* triclinic Pd3Si4Br22 (P-1): HSE06 hybrid DFT calculated least direct gap 2.44 eV
* triclinic scandium tantalate (ScTaO4) (P-1): r2SCAN meta-GGA volume 10.9 Å³ per atom
* tetragonal ThI3Br (P4_1): r2SCAN+rVV10 volume 37.3 Å³ per atom
* orthorhombic Sn2InK (P2_12_12_1): r2SCAN meta-GGA formation energy -0.28 eV per atom
* orthorhombic Bi3NaO4Cl2 (Amm2): G0W0 with spin-orbit coupling calculated band gap 3.63 eV [measured: Bi3NaO4Cl2 (alloy, I4/mmm): band gap 3.04 eV (UV-vis diffuse reflectance)]
* monoclinic MnNiCa2O6 (P2_1/c): DFT (PBE) formation energy -1.93 eV per atom
* rhombohedral Ba2RbF5 (R3m): HSE06 hybrid DFT calculated band gap 7.69 eV
* KLiTiS3 (C2/c): HSE06 hybrid DFT calculated least direct gap 2.04 eV